V$_2$CrS$_4$Se$_2$ [#156] (+2.25% (0001) biaxial strain) was studied in HSE06, where its calculated band gap equals 0.00 eV. Within optB88-vdW, HgSbAs [P3m1] is found to have a density of states within about 0.2 eV of the Fermi level of 0.280 states/eV per atom. delafossite YCuO$_2$ [#166] was studied in PBEsol, where its bulk modulus equals 128 GPa. NiAs-type magnesium sulphide was studied in PET-OMAD-S (machine-learned potential), where its volume equals 17.5 Å³/atom. When MgS (Fm-3m) is measured, the volume is 17.61 Å³/atom (diffraction). Within PBEsol, LiBiO$_2$ [#194] is found to have a refractive index at 193 nm of 1.947, an extinction coefficient at 193 nm of 1.271, a long-wavelength refractive index (mean over directions) of 2.266 and a birefringence (extraordinary less ordinary index) of -0.649. AgGa2S3Br [Cm] was studied in r²SCAN, where its mean distance from the Br site to its 2 nearest neighbours equals 2.560 Å. Within GAM, lithium uranate (Li$_2$UO$_4$) [#65] is found to have a transverse speed of sound in a polycrystal of 1.680 km/s and an elastic Debye temperature of 234.7 K. Within PBEsol, SnSi4O9 [C2] is found to have a hole mass (harmonic mean over directions) of 2.832 m_e, a shear modulus (Hill average) of 65.26 GPa, a Young's modulus (Hill average) of 166.8 GPa, a Poisson's ratio (Hill average) of 0.278 and a longitudinal speed of sound in a polycrystal of 7.285 km/s. FeCoAl [#156] was studied in LDA, where its volume equals 10.8 Å³/atom. K2CdSiTe4 [I-42m] was studied in PBEsol, where its electron effective mass equals 0.33 m_e. Within rev-vdW-DF2, MnAsS$_4$ [#12] (collinear up-up-down state) is found to have a mean distance to the nearest neighbour of 2.328 Å. Within rVV10, C$_{16}$F$_8$I$_2$ [#14] (remark: doubtful) is found to have a hole mass (harmonic mean over directions) of 3.905 m_e. C6H17PN2O5 [P-1] was studied in HSE06+D3, where its calculated band gap equals 6.48 eV. Ga4NP2As [Cm] (+1.5% uniaxial strain along [001]) was studied in PET-OMat-S (machine-learned potential), where its energy relative to the unstrained cell equals 1.587 meV/atom and its uniaxial stress, positive in tension equals 1.875 GPa. LaAgSbF [P4/nmm] (-1% uniaxial strain along [001]) was studied in MS-B86bl, where its density of states within about 0.2 eV of the Fermi level equals 0.032 states/eV per atom. Within rev-vdW-DF2, HfTiVSe$_6$ [#8] (-1.5% [010] uniaxial strain) is found to have a magnetic moment of 0.12 μB/atom. Within PBEsol, TaTiCo$_2$ [#47] (ordered P4/mmm structure) is found to have a volume of 13.2 Å³/atom. Zr$_2$B$_3$ [#63] was studied in PBEsol, where its bulk modulus equals 215 GPa. Within PBEsol, Y$_4$PAsSb$_2$ [#10] is found to have a formation energy of -1.39 eV/atom. CaPt$_2$ZnGe [#129] was studied in PBEsol (remark: without LO-TO splitting), where its highest zone-center phonon equals 261 cm-1. Within AM05, Cr3Si-type Nb$_3$Si (+0.8% [001] uniaxial strain) is found to have a density of states within about 0.2 eV of the Fermi level of 1.333 states/eV per atom. Ge3S4Te2 [P-3m1] was studied in HSE06, where its density of states within about 0.2 eV of the Fermi level equals 0.414 states/eV per atom. Within HSE06, Sr2LuNbO6 [C2/m] is found to have a calculated smallest direct gap of 4.941 eV. Within DD-PBE0, C$_6$H$_{10}$Br$_2$HgN$_2$S$_4$ [#2] (P = 6 GPa) is found to have a calculated smallest direct gap of 4.367 eV.